GGA-PBEsol predicts that TiIr in #65 (-0.75% isotropic strain within the (001) plane) (remark: without LO-TO splitting) has a highest-frequency Γ mode without LO–TO splitting of 313 1/cm.
GGA-PBEsol gives TiRh2Sn in I4/mmm (remark: without LO-TO splitting) a highest-frequency Γ mode without LO–TO splitting of 253 1/cm.
PET-OMAD-S+D3(BJ) (machine-learned potential) gives SrTl₂O₂ in #166 (remark: without LO-TO splitting) a highest-frequency Γ mode without LO–TO splitting of 426 1/cm.
optB88-vdW predicts that BaPtPb₃ in #107 (remark: without LO-TO splitting) has a highest-frequency Γ mode without LO–TO splitting of 126 1/cm.
MACE-MPA-0 (machine-learned potential) gives Fe₇Al₂ in #164 (remark: without LO-TO splitting) a highest-frequency Γ mode without LO–TO splitting of 341 1/cm.
GFN1-xTB (tight binding) predicts that B₄N₂PAs in #160 (remark: without LO-TO splitting) has a highest-frequency Γ mode without LO–TO splitting of 1012 1/cm.
HSE predicts that ZnIn₃SbTe₄ in #1 (remark: without LO-TO splitting) has a highest-frequency Γ mode without LO–TO splitting of 184 1/cm.
LDA gives BaAuIn in P-6m2 (remark: without LO-TO splitting) a highest-frequency Γ mode without LO–TO splitting of 146 1/cm.
r²SCAN predicts that PbCd₂S₂Se in #36 (remark: without LO-TO splitting) has a highest-frequency Γ mode without LO–TO splitting of 287 1/cm.
HSE predicts that Rh₂Sn₃Pb in #42 (at p = 12 GPa) (remark: without LO-TO splitting) has a highest-frequency Γ mode without LO–TO splitting of 268 1/cm.
HSE06+D3(BJ) predicts that ZrMo3S5Te3 in P3m1 (remark: without LO-TO splitting) has a highest-frequency Γ mode without LO–TO splitting of 472 1/cm.
GGA-PBEsol gives 3R-silver aluminium oxide (shear strain of +3% between the [0001] and [112̄0] directions) (remark: without LO-TO splitting) a highest-frequency Γ mode without LO–TO splitting of 693 1/cm. As measured, unstrained AgAlO2 (3-layer polytype, R-3m) has a highest zone-centre phonon of 711 cm⁻¹ (powder, Raman).
CHGNet 0.3.0 (machine-learned potential) predicts that stannite-type copper cadmium tin selenide ((100) plane strained biaxially by -3.6%, remaining dimensions unchanged) (remark: without LO-TO splitting) has a highest-frequency Γ mode without LO–TO splitting of 195 1/cm.
HSE gives InB₅P₄As₂ in #156 (remark: without LO-TO splitting) a highest-frequency Γ mode without LO–TO splitting of 809 1/cm.
r²SCAN predicts that cubic antiperovskite Sr3GeO in Pm-3m (on the lattice of Sr3SnO) (remark: without LO-TO splitting) has a highest-frequency Γ mode without LO–TO splitting of 250 1/cm.
r2SCAN+D3(BJ) gives RaP2O6 in P-31m (remark: without LO-TO splitting) a highest-frequency Γ mode without LO–TO splitting of 915 1/cm.
BEEF-vdW predicts that YPt₂Cu in #139 (remark: without LO-TO splitting) has a highest-frequency Γ mode without LO–TO splitting of 189 1/cm.
MACE-MPA-0 (machine-learned potential) predicts that WH in P63/mmc (-3% biaxial strain in the (0001) plane) (remark: without LO-TO splitting) has a highest-frequency Γ mode without LO–TO splitting of 1167 1/cm.
r²SCAN predicts that GaAlPSb in Pmm2 (+2% biaxial strain in the (010) plane) (remark: without LO-TO splitting) has a highest-frequency Γ mode without LO–TO splitting of 389 1/cm.
GGA-PBEsol gives In5P4Sb in Imm2 (-2.4% biaxial strain in the (100) plane) (remark: without LO-TO splitting) a highest-frequency Γ mode without LO–TO splitting of 342 1/cm.
PET-OMat-S (machine-learned potential) gives Cd₃MoN₄ in #31 (remark: without LO-TO splitting) a highest-frequency Γ mode without LO–TO splitting of 817 1/cm.
MACE-MPA-0 (machine-learned potential) gives LaZnSi₃ in #119 (remark: without LO-TO splitting) a highest-frequency Γ mode without LO–TO splitting of 279 1/cm.
HSE predicts that CuCd₂GaS₄ in #82 (remark: without LO-TO splitting) has a highest-frequency Γ mode without LO–TO splitting of 346 1/cm.
r²SCAN gives Sr₂ZnO₃ in #62 ((100) plane strained biaxially by +2%, remaining dimensions unchanged) (remark: without LO-TO splitting) a highest-frequency Γ mode without LO–TO splitting of 520 1/cm.